Calculated properties

Experimentally, HfO2 (phase not stated) has a band gap of 5.68 eV (approximate value).
Task: estimate the GW (G0W0@PBE) result for rutile HfO2.
Answer: computed bandgap 5.81 eV

Q: What does SCAN give for HfTi2N3 (P-3m1)?
A: The DOS within ~0.2 eV of E_F is 0.346 states/eV per atom.

In experiments on unstrained InGaP2 (alloy, F-43m), the band gap is 1.9 eV (295 K).
Task: estimate the GW (G0W0@LDA) result for InGaP2 (P3m1) (-2.4% biaxial strain in the (0001) plane).
Answer: computed minimum direct energy gap 1.462 eV

Task: estimate the PET-MAD-S 1.6 (machine-learned potential) result for D022 VAl3 (I4/mmm) (+2.4% isotropic strain within the (001) plane) (remark: without LO-TO splitting).
Answer: highest-frequency Γ mode without LO–TO splitting 363 1/cm

Q: What does r2SCAN give for TlAlPAs (Pmm2)?
A: The formation enthalpy is -0.28 eV/atom.

Task: estimate the r2SCAN result for LaGaSb2 (C2221) (remark: doubtful).
Answer: DOS within ~0.2 eV of E_F 0.191 states/eV per atom

Task: estimate the GFN1-xTB (tight binding) result for rock-salt GaN.
Answer: E − E_WZ 383.9 meV atom⁻¹

Q: What does r2SCAN give for LiPSe2 (Cm) (remark: without LO-TO splitting)?
A: The highest-frequency Γ mode without LO–TO splitting is 413 1/cm.

Task: estimate the PET-OMat-S (machine-learned potential) result for CoPtAl2 (P4/mmm) (remark: without LO-TO splitting).
Answer: highest-frequency Γ mode without LO–TO splitting 405 1/cm

Q: What does PBE give for Cd2SSe (P3m1) (-1.5% isotropic strain within the (11-20) plane)?
A: The strain energy E_s is 2.662 meV atom⁻¹ and the mean in-plane stress (negative in compression) is -1.012 GPa.

Task: estimate the LDA result for NaLiTaNbO6 (R3).
Answer: average electron effective mass 1.31 m_0

Task: estimate the PBEsol result for CrNbN2 (R-3m) (at 5 GPa).
Answer: computed bandgap 0.00 eV

Q: What does PBEsol give for CuAu2In3 (P3m1)?
A: The formation enthalpy is 0.02 eV/atom.

Q: What does PBEsol give for Ga4NAs2Sb (Pmm2)?
A: The atomic volume is 20.7 Å^3/atom.

Q: What does PBE give for BaSrRuPbO6 (I-4)?
A: The DOS within ~0.2 eV of E_F is 0.209 states/eV per atom, the spin polarization P close to the Fermi level is 14.44 % and the largest on-site spin moment is 1.291 μB.

Task: estimate the RPBE result for BaCaFe2O6 (P4/mmm) (AFM, alternating (001) planes).
Answer: largest on-site spin moment 2.862 μB